Calculated properties

Within MN15-L, Hf$_{3}$VS$_{8}$ (R$\bar{3}$m) (remark: doubtful) is found to have an electronic density of states near the Fermi level (within about 0.4 eV) of 0.288 states/eV per atom and a maximum local spin moment of 1.417 Bohr magnetons.

Within HSE06, Fe3B (I-42m) (+3% biaxial strain in the (001) plane, other dimensions held) is found to have an electronic density of states near the Fermi level (within about 0.4 eV) of 0.312 states/eV per atom, a spin polarization P close to the Fermi level of -37.22 % and a maximum local spin moment of 2.980 Bohr magnetons.

Within r2SCAN+rVV10, TiNi6Ge6 (P6/mmm) is found to have an electronic density of states near the Fermi level (within about 0.4 eV) of 0.559 states/eV per atom, a spin polarization P close to the Fermi level of -3.77 % and a maximum local spin moment of 0.703 Bohr magnetons.

NbW$_{3}$Se$_{7}$Te (P3m1) (+3% strain along [1$\bar{1}$00], no Poisson relaxation) was studied in GFN1-xTB (tight binding), where its electronic density of states near the Fermi level (within about 0.4 eV) equals 0.355 states/eV per atom.

SrAuIn (Pnma) ((001)-plane biaxial strain: +2.25%) was studied in HSE06, where its electronic density of states near the Fermi level (within about 0.4 eV) equals 0.406 states/eV per atom, its strain energy per atom equals 4.202 meV atom⁻¹ and its half-trace of the in-plane stress tensor (compression negative) equals 1.107 GPa.

FeSi$_{5}$ (I4/mcm) was studied in AM05, where its electronic density of states near the Fermi level (within about 0.4 eV) equals 0.485 states/eV per atom.

Within PBEsol, YScZr$_{6}$Cu$_{4}$ (Pmm2) (remark: doubtful: it relaxed to a cell whose proportions differ from the given one's by over 8%) is found to have an electronic density of states near the Fermi level (within about 0.4 eV) of 0.890 states/eV per atom and a relative energy E$_{rel}$ (reference: I4mm ordering) of -1.035 meV atom⁻¹.

Hf$_{3}$Cr$_{2}$In$_{3}$ (Immm) (without spin polarization) was studied in HSE06, where its electronic density of states near the Fermi level (within about 0.4 eV) equals 0.631 states/eV per atom.

Within HSE06, MoSn2 (Fddd) is found to have an electronic density of states near the Fermi level (within about 0.4 eV) of 0.349 states/eV per atom.

RuGe$_{2}$ (Cmce) was studied in HISS, where its electronic density of states near the Fermi level (within about 0.4 eV) equals 0.390 states/eV per atom.

Sr$_{2}$LaMn$_{2}$O$_{7}$ (I4mm) (collinear AFM, moments changing sign from one (110) plane to the next) was studied in SOGGA11, where its electronic density of states near the Fermi level (within about 0.4 eV) equals 0.161 states/eV per atom and its maximum local spin moment equals 3.045 Bohr magnetons. Experiment gives Sr2LaMn2O7 (bilayer Ruddlesden-Popper, tetragonal, type-A AFM, I4/mmm) an ordered moment of 2.63 μB (for Mn, 20 K, single crystal neutron diffraction).

Within r2SCAN+D3(BJ), VMo$_{3}$S$_{7}$Se (Cm) (lattice fixed to that of TaMo$_{3}$S$_{7}$Se) is found to have an electronic density of states near the Fermi level (within about 0.4 eV) of 0.282 states/eV per atom.

Within r2SCAN+SOC, MgHg2Hf3Ti3Ag3 (Cmm2) (-0.5% uniaxial strain along [010]) is found to have an electronic density of states near the Fermi level (within about 0.4 eV) of 0.568 states/eV per atom.

Ta$_{2}$TiNb$_{12}$ (I4/m) was studied in HSEsol, where its electronic density of states near the Fermi level (within about 0.4 eV) equals 1.185 states/eV per atom.

Ta$_{5}$NbS$_{8}$ (Pm) was studied in r2SCAN, where its electronic density of states near the Fermi level (within about 0.4 eV) equals 0.377 states/eV per atom.

Within LAK, Al$_{6}$PSb$_{5}$ (Pmmm) (at a pressure of 4.5 GPa) is found to have an electronic density of states near the Fermi level (within about 0.4 eV) of 0.409 states/eV per atom.